Within DFT (LDA), tetragonal Zn8Sn (space group I4/mmm) is found to have an atomic volume of 14.3 Å³/atom. monoclinic BeZnHg3Te5 (space group Pm) was studied in DFT-PBEsol (remark: doubtful: the gap is so narrow that the bands may be crossed or inverted), where its calculated lowest direct bandgap equals 0.042 eV. MnIn2 (space group P4/mmm) was studied in optPBE-vdW, where its E_form equals 0.15 eV/atom. Within vdW-DF3-opt2, Zn2SnPbAs2Sb2 (space group C2) is found to have a DOS within ~0.4 eV of EF of 0.155 states/eV per atom. tetragonal CuAuInAlTe4 (space group I-4) (+1.6% biaxial strain in the (110) plane) was studied in r2SCAN+rVV10+SOC, where its atomic volume equals 30.2 Å³/atom. Within SevenNet-l3i5 (machine-learned potential), monoclinic Ge2Te5 (space group C2/m) (+5.4% shear strain between [100] and [010]) is found to have an energy relative to the unstrained structure of 1.853 meV per atom and a shear component of the stress tensor of 0.339 GPa. orthorhombic GaAl3SbPAs2 (space group Amm2) was studied in DFT-PBEsol, where its atomic volume equals 23.6 Å³/atom. Within DFT-r2SCAN, SiC (space group Cm) is found to have an atomic volume of 11.3 Å³/atom. When SiC (R3m) is measured, the volume is 10.33 Å³/atom (diffraction). monoclinic IrPTe (space group P21/c) was studied in PET-MAD-S 1.6 (machine-learned potential), where its polycrystalline shear modulus in the Voigt-Reuss-Hill approximation equals 90.76 GPa, its Hill-averaged Young's modulus equals 223.5 GPa, its Poisson's ratio (Hill) equals 0.231, its vL (polycrystal) equals 5.089 km/s, its transverse sound velocity vt of the polycrystalline aggregate equals 3.009 km/s and its Debye temperature from elastic wave velocities equals 369.5 K. Within DFT-r2SCAN, SrSiF6 (space group R-3) is found to have a CBM effective mass of 0.54 m_e. Within vdW-DF3-opt1, tetragonal TaRh (space group P4/nmm) (remark: doubtful) is found to have a mean Fermi speed of 3.948 10⁵ m/s. Within MACE-MPA-0+D3(BJ) (machine-learned potential), triclinic C10H12N4O5S (space group P1) is found to have an E_form of -0.51 eV/atom. Within DFT (LDA), tetragonal TaPd (space group P4/nmm) (+1% uniaxial strain along [100]) is found to have an atomic volume of 15.7 Å³/atom. orthorhombic W2CoIr (space group Pmma) was studied in DFT (LDA), where its DOS within ~0.4 eV of EF equals 0.809 states/eV per atom. Within PBEsol+DMFT, orthorhombic Ti2Nb2CoAl7 (space group Imm2) is found to have a maximum long-time d-shell magnetic moment in the paramagnetic phase of 0.511 Bohr magnetons, a max. d-shell μ_inst of 1.719 Bohr magnetons and a quasiparticle mass enhancement of 1.358. triclinic C10H4O2Se4 (space group P-1) was studied in r2SCAN+D3(BJ) (remark: doubtful: the cell isn't fully relaxed), where its atomic volume equals 13.9 Å³/atom.